At the HSE06 hybrid DFT level, the point defect Nb$_{\mathrm{Zn}}$ in chalcopyrite ZnSiAs$_{2}$ (6.25% Nb doping) shows a computed gap between filled and empty levels of 0.654 eV, a net spin moment of the cell of 1 μB and a largest spin moment on one atom of 0.656 μB.

According to HSE06 hybrid DFT, TaNi4Al5 (P4/mmm) (remark: doubtful: it includes the strain energy of another functional's geometry) has a formation energy of -0.65 eV/atom.

According to DFT (PBEsol), Sc$_{6}$AlN$_{7}$(100) (C2/m, No. 12) (film 9.8 angstroms in thickness) has a computed band gap of 0.59 eV.

At the HSE06+D3 level, HgNO$_{3}$I (Pnma, No. 62) shows a computed smallest direct gap of 3.590 eV.

At the r2SCAN+rVV10 level, the point defect As$_{\mathrm{S}}$ (site 3 of 3) in Hf$_{2}$PtS$_{6}$ (P$\bar{3}$m1, No. 164) (1/24 substitution) shows a substitution energy of 3.07 eV.

At the r2SCAN+D3(BJ) level, Hg$_{2}$Zn$_{3}$Te$_{5}$ (R3m, No. 160) (remark: doubtful: it includes the strain energy of another functional's geometry) shows a formation energy of -0.36 eV/atom.

At the DFT (PBEsol) level, the (010) surface of MgZn4Se4Te (Cm) (6.1 Å film) shows an ionization potential of 5.60 eV.

According to HSE06 hybrid DFT, a thin film exposing the (100) face of MgLaIrGe$_{2}$ (ca. 12 Å thick) has a computed band gap of 0.00 eV.

According to DFT (PBEsol), Bi$_{2}$SbTe(11$\bar{2}$0) (R$\bar{3}$m, No. 166) (film 13.8 angstroms in thickness) has a work function of 4.11 eV.

According to r2SCAN-L, the point defect Ba$_{\mathrm{La}}$ (6-fold site) in La$_{4}$Ti$_{3}$O$_{12}$ (R$\bar{3}$, No. 148) (1/12 substitution) has a computed widest gap near the Fermi level of 3.207 eV and a computed gap between filled and empty levels of 0.000 eV. Experiment gives undoped La4Ti3O12 (R-3) a band gap of 3.95 eV (powder, diffuse reflectance onset).

At the PBEsol+U level, the point defect Cl$_{\mathrm{F}}$ (next to 2 Li and 2 Mn) in Li$_{2}$MnF$_{5}$ (P$\bar{1}$, No. 2) (1/20 substitution) shows a net spin moment of the cell of 0.000 μB and a largest spin moment on one atom of 3.780 μB.

At the WC level, the (10-10) surface of RuAl6Si2 (P-62m) (5.8 Å film) (remark: doubtful: it includes the strain energy of another functional's geometry) shows a surface energy of 1.14 J/m2.

According to DFT (PBEsol), the neutral point defect V$_{\mathrm{Se}}$ (site 2 of 2) in Cd$_{7}$S$_{4}$Se$_{2}$Te (R3m, No. 160) (42-atom simulation cell) has a computed gap between filled and empty levels of 0.000 eV.

At the HSE06 hybrid DFT level, InGa$_{4}$P$_{4}$Sb(100) (Imm2, No. 44) (film 4.0 angstroms in thickness) shows an ionization potential of 5.86 eV.

At the optPBE-vdW level, the (001) surface of BaTiO3 (C2/m) (12.1 Å film) shows an ionization potential of 6.17 eV.

At the r2SCAN meta-GGA level, the neutral point defect V$_{\mathrm{Sc}}$ (site 3 of 3) in Sc$_{5}$In$_{3}$N$_{8}$ (Amm2, No. 38) (32-atom simulation cell) shows a mean outward shift of the defect site's first shell of neighbours of 0.155 Å and a largest shift of a host atom of 0.163 Å.

According to DFT (PBEsol), Ca$_{2}$S (R$\bar{3}$m, No. 166) has a density of states within about 0.4 eV of the Fermi level of 0.497 states/eV per atom.

At the PBEsol+DMFT level, V$_{2}$Sn$_{2}$SSe$_{7}$ (Cm, No. 8) shows a largest lasting moment of a d shell in the paramagnet of 0.964 μB and a largest instantaneous moment of a d shell of 1.998 μB.

At the HISS level, Ge$_{15}$C (P1, No. 1) shows a density of states within about 0.4 eV of the Fermi level of 0.023 states/eV per atom.

At the HSE06 hybrid DFT level, the point defect Sn$_{\mathrm{Al}}$ in Nb$_{2}$WAlC$_{2}$ (P6$_{3}$mc, No. 186) (1/8 substitution) shows a substitution energy of 1.05 eV.

At the HISS level, the point defect Ga$_{\mathrm{B}}$ (7-fold site) in NiB$_{4}$ (R$\bar{3}$m, No. 166) (1/52 substitution) shows a density of states within about 0.4 eV of the Fermi level of 0.091 states/eV per atom.

At the DFT (PBEsol) level, the point defect Ta$_{\mathrm{Hf}}$ in a sheet of HfSHBr (1/9 substitution) shows a substitution energy of 2.97 eV.

At the r2SCAN meta-GGA level, the neutral point defect Pt$_{\mathrm{Si}}$ (site 2 of 3) in La$_{2}$ScPt$_{3}$Si$_{4}$ (P$\bar{4}$m2, No. 115) (30-atom supercell, referenced to the pure elements) shows a formation energy of 1.28 eV.

According to HISS, SrWO$_{4}$(010) (P2/c, No. 13) (film 11.6 angstroms in thickness) has an ionization potential of 8.73 eV.